Computed values

Ga4Al4N5P3 (Pm); GGA-PBE; cell parameter a: 4.784 Å; unit-cell edge length b: 3.440 Å; lattice parameter c: 13.97 Å; lattice angle β of the conventional cell: 90.32 °
Al2TeSe, lead dopant on an aluminum site (PbAl) (next to 1 Al and 3 Te) in a sheet, 1-in-18 replacement; GGA-PBE; cell parameter a: 3.979 Å; out-of-plane distance between the outermost atoms: 5.334 Å; mean dopant–neighbour distance over the 4 closest atoms: 2.933 Å; per-atom area change ΔA/A0: 1.327 %
YLuAsBi (R3m); GGA-PBE; cell parameter a: 4.222 Å; lattice parameter c: 21.14 Å
InGa3S4 (P3m1); PBE+D3(BJ); cell parameter a: 3.656 Å; lattice parameter c: 15.68 Å
GeBi2Te4, arsenic dopant on a tellurium site (AsTe) (next to 3 Bi) in a sheet, 1-in-16 replacement; GGA-PBE; cell parameter a: 4.304 Å; out-of-plane distance between the outermost atoms: 11.40 Å; mean dopant–neighbour distance over the 3 closest atoms: 2.829 Å; per-atom area change ΔA/A0: -1.465 %
IGZO (InGaZnO4) (R3m), phosphorus dopant on an oxygen site (PO) (next to 1 Ga and 3 In), 1-in-16 replacement; GGA-PBE; cell parameter a: 3.394 Å; lattice parameter c: 26.93 Å; mean dopant–neighbour distance over the 4 closest atoms: 2.418 Å; volume change per atom: 5.016 %
Cd4HgTe5 (I-4), gallium dopant on a cadmium site (GaCd), 1-in-12 replacement; GGA-PBEsol; cell parameter a: 10.26 Å; lattice parameter c: 6.497 Å; mean dopant–neighbour distance over the 4 closest atoms: 2.709 Å; volume change per atom: -0.071 %
InSbTe3 (R3m), Br substituting for Te (next to 3 Sb), 8.33% Br; PBE+D3(BJ); cell parameter a: 4.273 Å; lattice parameter c: 29.43 Å; mean dopant–neighbour distance over the 3 closest atoms: 3.031 Å; volume change per atom: 0.871 %
Ba2LaTaO6 (R-3), fluorine dopant on an oxygen site (FO), 16.7% F doping; GGA-PBEsol; cell parameter a: 6.180 Å; lattice parameter c: 14.97 Å; average distance from the dopant atom to the nearest neighboring atom: 2.229 Å; volume change per atom: 2.117 %
TaSi3C4 (P3m1); GGA-PBE; cell parameter a: 3.164 Å; lattice parameter c: 10.62 Å; crystal density: 5.648 g cm⁻³; ⟨dNN⟩: 1.927 Å; mean Ta–neighbor distance (4 nearest neighbors): 2.078 Å
Mg2SSe (P-4m2); GGA-PBE; cell parameter a: 4.132 Å; lattice parameter c: 5.835 Å
ZnAl6 (R-3m), Si substituting for Al (site 1 of 3), 1 in 24; GGA-PBE; cell parameter a: 2.858 Å; lattice parameter c: 48.19 Å; mean dopant–neighbour distance over the 12 closest atoms: 2.829 Å; volume change per atom: -0.422 %
VFeCoGe (F-43m); GGA-PBE; cell parameter a: 5.745 Å
LiAg4Cl5 (P-1); GGA-PBE; cell parameter a: 3.891 Å; unit-cell edge length b: 6.791 Å; lattice parameter c: 8.776 Å; crystal density: 4.818 g cm⁻³; ⟨dNN⟩: 2.721 Å; mean Li–neighbor distance (6 nearest neighbors): 2.671 Å
Mg6SbAs3 (Cm); r²SCAN; cell parameter a: 15.55 Å; unit-cell edge length b: 4.279 Å; lattice parameter c: 7.642 Å
indium oxide (In2O3) (R3m), cerium dopant on an indium site (CeIn) (5-fold site), 1-in-14 replacement; r²SCAN; cell parameter a: 3.539 Å; lattice parameter c: 18.98 Å; mean dopant–neighbour distance over the 5 closest atoms: 2.177 Å; volume change per atom: 2.256 %
TaBGe2 (P3m1); r²SCAN; cell parameter a: 3.780 Å; lattice parameter c: 5.532 Å
gamma-Nb4N3 (I4/mmm); GGA-PBEsol; cell parameter a: 4.359 Å; lattice parameter c: 8.581 Å; crystal density: 8.426 g cm⁻³; ⟨dNN⟩: 2.155 Å; shortest interatomic distance: 2.145 Å; vs expt.: a = 4.386, c = 8.683 Å (γ); NbN0.75 (alloy, tetragonal, I4/mmm): density 8.32 g/cm³ (300 K, 42.9 at.% N)
TiNbCuAl5 (P4/mmm); r²SCAN; cell parameter a: 3.798 Å; lattice parameter c: 8.559 Å
In2AlP3 (P3m1); GGA-PBE; cell parameter a: 4.100 Å; lattice parameter c: 10.06 Å; crystal density: 3.966 g cm⁻³; ⟨dNN⟩: 2.472 Å; shortest interatomic distance: 2.374 Å
TaNbC2 (R-3m); GGA-PBEsol; cell parameter a: 3.142 Å; lattice parameter c: 15.41 Å
NbWTe4 (P-6m2), iodine dopant on a tellurium site (ITe) (next to 3 Nb), 1-in-16 replacement; rev-vdW-DF2; cell parameter a: 3.599 Å; lattice parameter c: 14.02 Å; mean dopant–neighbour distance over the 3 closest atoms: 2.858 Å; volume change per atom: 0.795 %
monoclinic iron phosphate, cobalt dopant on an iron site (CoFe), 1-in-4 replacement; GGA-PBEsol; cell parameter a: 5.543 Å; unit-cell edge length b: 7.505 Å; lattice parameter c: 9.246 Å; mean dopant–neighbour distance over the 5 closest atoms: 1.935 Å; volume change per atom: 0.013 %
Mg3Sb2 (P-3m1); GGA-PBEsol; cell parameter a: 4.555 Å; lattice parameter c: 7.182 Å; vs expt.: a = 4.563, c = 7.234 Å (300 K, synchrotron powder XRD)